First-principles data

1. PbHfO3 (space group R-3): PET-OMat-S (machine-learned potential) volume 18.0 Å³ per atom; vs expt.: PbHfO3 (Pbam): volume = 13.97 Å³/atom (diffraction)
2. CaPb4Se5 (space group I4/m): PET-OMat-S (machine-learned potential) volume 29.4 Å³ per atom
3. Zr2HfSiO8 (space group I-4): MACE-MPA-0 (machine-learned potential) volume 11.0 Å³ per atom
4. AlGa4N3As2 (space group P1): HSE volume 15.0 Å³ per atom
5. Zn3BN3 (space group P4/mmm): r²SCAN volume 10.4 Å³ per atom
6. Na2CdSnS4 (space group I-4): GGA-PBEsol volume 26.3 Å³ per atom
7. Cu2CrSe4 (space group P-42m): r²SCAN+rVV10 volume 22.3 Å³ per atom
8. AlB2-type TaB2: r²SCAN volume 9.1 Å³ per atom; vs expt.: volume = 8.90 Å³/atom (diffraction)